First-principles data

When a two-dimensional crystal of Bi2O2BrI is calculated with GGA-PBEsol, the theoretical largest E_g near the Fermi energy is 1.520 eV and the theoretical occupied-unoccupied gap is 1.520 eV. When a neutral Hf vacancy in HfBr2I2 (P2/c) (30-atom simulation cell) is calculated with DSH, the theoretical largest E_g near the Fermi energy is 2.636 eV and the theoretical occupied-unoccupied gap is 2.636 eV. When coesite (SiO2) is calculated with LC-ωPBE, the theoretical largest E_g near the Fermi energy is 13.48 eV and the theoretical occupied-unoccupied gap is 13.48 eV. In the lab, SiO2 (amorphous, fused silica) shows a band gap of 9.0 eV (298 K). When Sn3Ge5Si4 (Cm) is calculated with HSE, the theoretical largest E_g near the Fermi energy is 0.237 eV and the theoretical occupied-unoccupied gap is 0.237 eV. We ran HSE on Cl incorporated on the S sublattice in beta-HgS (F-43m) (doped with 6.25% chlorine) and found that its theoretical largest E_g near the Fermi energy is 0.340 eV and its theoretical occupied-unoccupied gap is 0.000 eV. When HgS (F-43m) is measured, the optical gap is 0.54 eV (film, absorption edge from transmission and reflection). When a neutral Ge vacancy (site 2 of 2) in HfTiGe2O8 (P2) (24-atom cell) is calculated with r²SCAN, the theoretical largest E_g near the Fermi energy is 1.808 eV and the theoretical occupied-unoccupied gap is 0.467 eV. When a neutral Zn vacancy in Sn2ZnO3 (Pmn21) (24-atom simulation cell) is calculated with HSE, the theoretical largest E_g near the Fermi energy is 0.336 eV and the theoretical occupied-unoccupied gap is 0.000 eV. When a two-dimensional crystal of Pt4S3Se5 is calculated with HSE, the theoretical largest E_g near the Fermi energy is 2.088 eV and the theoretical occupied-unoccupied gap is 2.088 eV. We ran DD-RSH-CAM on a neutral Ra vacancy in RaSrBr4 (R-3m) (24-atom simulation cell) (remark: doubtful: a hybrid seldom loses a moment, so this one has probably kept a false state from its start) and found that its theoretical largest E_g near the Fermi energy is 5.572 eV, its total spin moment per cell is 0.000 μ_B and its largest on-site spin moment is 0.001 μ_B. When In incorporated on the Sn sublattice in ZrSn2PtS8 (C2/m) (1 in every 4 substituted) is calculated with HSE, the theoretical largest E_g near the Fermi energy is 1.355 eV and the theoretical occupied-unoccupied gap is 0.000 eV. We ran GGA-PBEsol on half-Heusler TaCoSn and found that its theoretical largest E_g near the Fermi energy is 1.052 eV and its theoretical occupied-unoccupied gap is 1.052 eV. When Br incorporated on the At sublattice in BiSAt (P21/m) (1 in every 8 substituted) is calculated with r²SCAN+D4, the theoretical largest E_g near the Fermi energy is 1.610 eV and the theoretical occupied-unoccupied gap is 1.610 eV. When a neutral B-on-Al antisite in AlBN2 (R3m) (52-atom cell) is calculated with HSE, the theoretical largest E_g near the Fermi energy is 4.513 eV and the theoretical occupied-unoccupied gap is 4.513 eV. When Ga3AlSiO8 (Cm) is calculated with HSE, the theoretical largest E_g near the Fermi energy is 4.974 eV and the theoretical occupied-unoccupied gap is 4.974 eV. When a neutral C vacancy (site 3 of 3) in GaSi3C3N (Pm) (32-atom cell) is calculated with TM, the theoretical largest E_g near the Fermi energy is 1.319 eV and the theoretical occupied-unoccupied gap is 0.902 eV. We ran evGW0@r²SCAN on P incorporated on the As sublattice in Tl2CuAsO4 (P21) (1 in every 4 substituted) and found that its theoretical largest E_g near the Fermi energy is 3.263 eV and its theoretical occupied-unoccupied gap is 3.263 eV. We ran r²SCAN0 on Na incorporated on the Ga sublattice in Ga2S2Te (I41md) (1 in every 16 substituted) and found that its theoretical largest E_g near the Fermi energy is 2.668 eV and its theoretical occupied-unoccupied gap is 2.668 eV. When a neutral Te-on-Ge antisite in AgCuHgGeTe4 (I-4) (32-atom simulation cell) is calculated with PBEsol0+SOC (remark: doubtful), the theoretical largest E_g near the Fermi energy is 0.836 eV and the theoretical occupied-unoccupied gap is 0.836 eV. When a neutral Sb vacancy (next to 4 Al) in GaAl4As2Sb3 (P1) (40-atom simulation cell) is calculated with B3LYP, the theoretical largest E_g near the Fermi energy is 0.863 eV, the theoretical occupied-unoccupied gap is 0.863 eV, the total spin moment per cell is 1 μ_B and the largest on-site spin moment is 0.145 μ_B. We ran HSE on P incorporated on the S sublattice in Sn3S2Se4 (P-3m1) (1 in every 8 substituted) and found that its theoretical largest E_g near the Fermi energy is 0.263 eV, its theoretical occupied-unoccupied gap is 0.263 eV, its total spin moment per cell is 1 μ_B and its largest on-site spin moment is 0.288 μ_B. We ran ωB97X on Ga incorporated on the Al sublattice (6-fold site) in Ca2Al2O5 (Ima2) (1 in every 8 substituted) and found that its theoretical largest E_g near the Fermi energy is 10.22 eV and its theoretical occupied-unoccupied gap is 10.22 eV. We ran HSE on a neutral Fr vacancy in FrSnBr3 (Pm-3m) (35-atom simulation cell) and found that its theoretical largest E_g near the Fermi energy is 0.943 eV and its theoretical occupied-unoccupied gap is 0.000 eV. We ran BEEF-vdW on Ag incorporated on the Hg sublattice in Cd2HgS3 (Cc) (1 in every 6 substituted) and found that its theoretical largest E_g near the Fermi energy is 0.654 eV and its theoretical occupied-unoccupied gap is 0.000 eV. When a neutral As vacancy (site 5 of 5) in Ga7P2As5 (Cm) (28-atom simulation cell) is calculated with HSE, the theoretical largest E_g near the Fermi energy is 0.721 eV and the theoretical occupied-unoccupied gap is 0.000 eV.